Simulation summary

K₂PdCl₄ (potassium tetrachloropalladate(II)) (space group P4/mmm, #123) was studied in DFT (PBEsol), where its theoretical E_g equals 1.50 eV. When it is measured, the optical gap is 1.83 eV (single crystal, 8 K, optical absorption).
Ag4Al3InTe8 (space group C2) was studied in RPBE, where its theoretical E_g equals 0.93 eV.
Within rVV10, a two-dimensional structure of GeSb₂Te₄ (GST124) (space group R3m, #160) (1 monolayer) is found to have a theoretical E_g of 0.31 eV.
CsHgBr₃ (space group Pm-3m, #221) was studied in hybrid DFT (HSE06), where its theoretical E_g equals 0.00 eV. In experiments on CsHgBr3 (trigonal noncentrosymmetric, P32), the band gap is 3.0 eV (powder, UV-vis diffuse reflectance).
Within hybrid DFT (HSE06), a two-dimensional structure of MnPtS₄ (space group P2/m, #10) (1 monolayer) (remark: doubtful: the step to a band edge, which was taken from another method's bands, may not hold here) is found to have a theoretical E_g of 0.94 eV.
the Hg₂SSe (11-20) surface (space group P3m1, #156) (8.5 Å thick film) was studied in hybrid DFT (HSE06), where its theoretical E_g equals 1.67 eV.
Within DFT (LDA), the Zr₂TaC₃ (10-10) surface (space group P-3m1, #164) (5.6 Å thick film) is found to have a theoretical E_g of 0.00 eV.
Within revPBE, Mn2AlSb (space group P21) is found to have a theoretical E_g of 0.00 eV.
Within hybrid DFT (HSE06), a two-dimensional structure of Zr₂TiSnN₄Cl₄ (space group Fmm2, #42) (1 monolayer) is found to have a theoretical E_g of 2.47 eV.
rock-salt silver chloride was studied in HSE06@PBE, where its theoretical E_g equals 2.37 eV. Experimentally, it has a band gap of 3.27 eV (indirect).
the Li3N-type sodium nitride (11-20) surface (8.9 Å thick film) was studied in DFT (PBEsol), where its theoretical E_g equals 0.00 eV.
Within DFT (PBE), the In₂GaAs₃ (11-20) surface (space group P3m1, #156) (6.4 Å thick film) is found to have a theoretical E_g of 0.50 eV.
the tetragonal gamma-lithium aluminate (001) surface (7.9 Å thick film) was studied in HSE06@PBE, where its theoretical E_g equals 5.42 eV.
Within DFT (LDA), a (11-20)-oriented slab of BaSn₅ (approximately 8 Å thick) is found to have a theoretical E_g of 0.00 eV.
Within r2SCAN+D3(BJ), a two-dimensional structure of InGaSe₂ (space group P6₃mc, #186) (1 monolayer) is found to have a theoretical E_g of 2.04 eV.
A sheet of HfTaSe2Te2 (space group Pm) (1 layer) was studied in DFT (LDA), where its theoretical E_g equals 0.00 eV.
HfTi₂GeO₈ (space group C222, #21) was studied in hybrid DFT (HSE06), where its theoretical E_g equals 4.04 eV.
Within HSE06@PBE, cubic perovskite BiAlO3 (space group Pm-3m) is found to have a theoretical E_g of 3.02 eV.
the AlB2-type tantalum diboride (11-20) surface (space group P6/mmm, #191) (9.3 Å thick film) was studied in rev-vdW-DF2, where its theoretical E_g equals 0.00 eV. Measurements on bulk TaB2 (P6/mmm) find a band gap of 0 eV (metallic, no gap).
Within DFT (PBE), a sheet of BN (space group Fmm2) (4 layers) is found to have a theoretical E_g of 3.71 eV. Measurements on BN (hexagonal, P63/mmc) find a band gap of 5.9 eV (monolayer, 298 K, approximate value).
A two-dimensional structure of BiAsSeTe₂ (space group R3m, #160) (1 monolayer) was studied in DFT (LDA), where its theoretical E_g equals 0.69 eV.
Within hybrid DFT (HSE06), Li₂TaNbO₆ (space group R3, #146) is found to have a theoretical E_g of 5.69 eV.
Within DFT (PBE), Hf5N5S2 (space group C2/m) is found to have a theoretical E_g of 0.00 eV.
the GeSi₂ (11-20) surface (space group P-3m1, #164) (5.8 Å thick hydrogen-passivated film) was studied in HSE06@PBE, where its theoretical E_g equals 2.11 eV.
In₃AsSb₂ (space group Imm2, #44) was studied in PBE+D3, where its theoretical E_g equals 0.00 eV.
ZrTiO₄ (zirconium titanate) (space group Pmmm, #47) was studied in hybrid DFT (HSE06), where its theoretical E_g equals 3.32 eV. As measured, ZrTiO4 (alloy, Pbcn) has a band gap of 3.65 eV (diffuse reflectance at room temperature).
Within HSE06@PBE, the chalcopyrite zinc silicon phosphide (110) surface (9.6 Å thick film) is found to have a theoretical E_g of 1.67 eV. Experimentally, bulk ZnSiP2 (I-42d) has a band gap of 2.07 eV (experimental pseudodirect gap quoted from Landolt-Börnstein).
the NbPSe (100) surface (space group Immm, #71) (8.6 Å thick film) was studied in DFT (r2SCAN), where its theoretical E_g equals 0.00 eV.
Within DFT (LDA), Cu₄BiAsP₂S₄ (space group Pm, #6) is found to have a theoretical E_g of 0.00 eV.
Within HSE06@PBE, the (100) surface of GaAl4P5 (space group Imm2) (5.8 Å film) is found to have a theoretical E_g of 1.05 eV.
Within HSE06@PBE, Na₂Bi₂SO₃ (space group Imm2, #44) is found to have a theoretical E_g of 2.18 eV.
Within PBE0, Ba3PbTi4O12 (space group I4mm) is found to have a theoretical E_g of 4.20 eV.